crystal & symmetry & case & method & remark & result & observed \\
\hline
RePt9 & P-6m2 & - & LDA & - & density of states within about 0.2 eV of the Fermi level 1.486 states/eV per atom & - \\
PbSnSTe & Pmm2, orthorhombic & (001) biaxial strain, ε = -1% & LDA & - & volume 28.8 Å³ per atom & - \\
AlB2N2Sb & Cm, monoclinic & - & rVV10 & - & formation energy -0.16 eV per atom & - \\
SnSi5C6 & C2 & - & SevenNet-0 (machine-learned potential) & without LO-TO splitting & highest zone-center phonon 831 cm⁻¹ & - \\
hexagonal zinc sulfide & - & - & PBEsol & - & shear modulus (Hill average) 34.01 GPa; Young's modulus (Hill average) 89.19 GPa; elastic constant C11 126.5 GPa; elastic constant C12 59.94 GPa; elastic constant C13 46.41 GPa & shear modulus 33.3 GPa (single crystal), Young's modulus 87.3 GPa (single crystal), C11 124 GPa (wurtzite (2H), single crystal, 298 K), C12 66.3 GPa, C13 50.9 GPa \\
L12 TiZn3 & - & - & optB88-vdW & - & elastic constant C44 78.74 GPa; Poisson's ratio (Hill average) 0.289; longitudinal speed of sound in a polycrystal 4.955 km/s; transverse speed of sound in a polycrystal 2.700 km/s; elastic Debye temperature 365.0 K & - \\
ScYN2 (scandium yttrium nitride) & C2/m, monoclinic & - & mBJ & - & calculated band gap 1.03 eV & - \\
α-quartz germanium dioxide & P3221, trigonal & - & rigid-ion Morse (force field) & - & bulk modulus 10 GPa & bulk modulus 42 GPa (single crystal, from measured single-crystal elastic constants) \\